DFT results

- AlSiTe (space group R-3m, #166): r2SCAN+D4 E_f -0.30 eV atom⁻¹
- SrSb3O6 (space group R-3, #148): r2SCAN meta-GGA E_f -1.61 eV atom⁻¹
- Ga3OsTb (space group Pm-3m, #221): r2SCAN meta-GGA E_f -0.55 eV atom⁻¹
- Sc5GeS5 (space group C2/m, #12): r2SCAN meta-GGA E_f -1.98 eV atom⁻¹
- Pr2RhAu (space group P21/m): r2SCAN meta-GGA E_f -0.80 eV atom⁻¹
- Co2Si3 (space group Pcca, #54): r2SCAN meta-GGA E_f -0.19 eV atom⁻¹
- AlNaTe2 (space group I-42d, #122): r2SCAN+rVV10 E_f -0.80 eV atom⁻¹
- Ta2Pd3Se8 (space group Pbam): r2SCAN meta-GGA E_f -0.71 eV atom⁻¹
- TmRu2Ge2 (space group I4/mmm): r2SCAN meta-GGA E_f -0.68 eV atom⁻¹
- NOCl (space group P21/m, #11): optB86b-vdW E_f -0.17 eV atom⁻¹
- NiLiO2 (space group C2/m, #12): r2SCAN+U E_f -1.49 eV atom⁻¹; vs observed: NiLiO2 (R-3m): formation enthalpy -593.2 kJ/mol (powder, 298 K, high-temperature oxide melt drop solution calorimetry)
- α-Mg2GeO4: r2SCAN+rVV10 E_f -2.60 eV atom⁻¹
- Bi2Pd3S2 (space group I213, #199): r2SCAN meta-GGA E_f -0.39 eV atom⁻¹
- Mo5Ta (space group C2/m, #12): r2SCAN+rVV10 E_f -0.10 eV atom⁻¹
- Zn2Sr3As4 (space group C2/m, #12): r2SCAN meta-GGA E_f -1.03 eV atom⁻¹
- Sn2Zn3O7 (space group Cmc21, #36): HSE06 hybrid DFT E_f -1.55 eV atom⁻¹
- SnGe2As3 (space group C2/m, #12): r2SCAN+rVV10 E_f -0.04 eV atom⁻¹
- PbGe3 (space group P-4m2, #115): r2SCAN+rVV10 E_f 0.19 eV atom⁻¹
- Zr8O3N2 (space group R-3m): r2SCAN meta-GGA E_f -1.83 eV atom⁻¹
- IrScBa2O6 (space group Fm-3m, #225): r2SCAN meta-GGA E_f -2.65 eV atom⁻¹
- IrZr (space group Pm-3m, #221): r2SCAN meta-GGA E_f -0.86 eV atom⁻¹
- Cs3SbS3 (space group P213, #198): r2SCAN+rVV10 E_f -1.19 eV atom⁻¹
- Al3Pd4Sc (space group R-3m, #166): r2SCAN meta-GGA E_f -0.92 eV atom⁻¹
- tetragonal LiBO2: rev-vdW-DF2 E_f -2.52 eV atom⁻¹; vs observed: LiBO2 (P21/c): formation enthalpy -246 kcal/mol (polycrystal, 298 K, solution calorimetry)